DFT results

crystal; symmetry; system; functional; remark; result; experiment
HfTi2Te6; #162; -; r²SCAN+rVV10; -; density of states within about 0.2 eV of the Fermi level 0.400 states/eV per atom; -
WRuIr2; #123; -; GGA-PBEsol; -; "lowest optical phonon at the zone centre (negative if imaginary) 92.57 cm⁻¹; resistivity from phonons at 300 K (in the basal plane) 11.42 μΩ cm; resistivity from phonons at 300 K (along c) 9.736 μΩ cm; electron-phonon coupling constant λ 0.314; electrons' mean free path at 300 K 11.58 nm"; -
TaW5; #65; -; r²SCAN; -; resistivity at 300 K 5.2 μΩ cm; -
MoPt2-type VPt2; -; (001) in-plane biaxial strain of +2%; HSE; without LO-TO splitting; highest zone-center phonon frequency 216 cm⁻¹; -
MgCdZn3Se5; #44; -; HSE; -; calculated band gap 2.33 eV; -
CsSrCl3; P4/mbm; -; HSE; -; calculated band gap 6.47 eV; -
NbCo5; #65; -; GGA-PBEsol; -; net magnetic moment 0.78 μB per atom; -
InGa4AlNSb5; #8; -; r²SCAN; -; mean distance from the Sb site to its 4 nearest neighbours 2.670 Å; -
CuMoO4-III; #2; -; DFT-LDA; not the ground state; "density of states within about 0.4 eV of the Fermi level 0.374 states/eV per atom; largest spin moment on one atom 0.000 μB"; -
BaSr3H4As4; #44; -; DFT-LDA; -; volume 22.8 Å³ per atom; -
BaS3; #113; at the lattice parameters of BaSe3; r²SCAN+rVV10; -; calculated smallest direct gap 1.643 eV; BaS3 (P-421m): optical gap 2.6 eV (give or take 0.1, at room temperature, from a Tauc plot of transmittance, on a polycrystalline film)
LiTiPdAl; #216; -; r²SCAN; -; "mean lattice thermal conductivity at 300 K 15.48 W/(m K); mean lattice thermal conductivity at 300 K with a single isotope of each element 16.63 W/(m K)"; -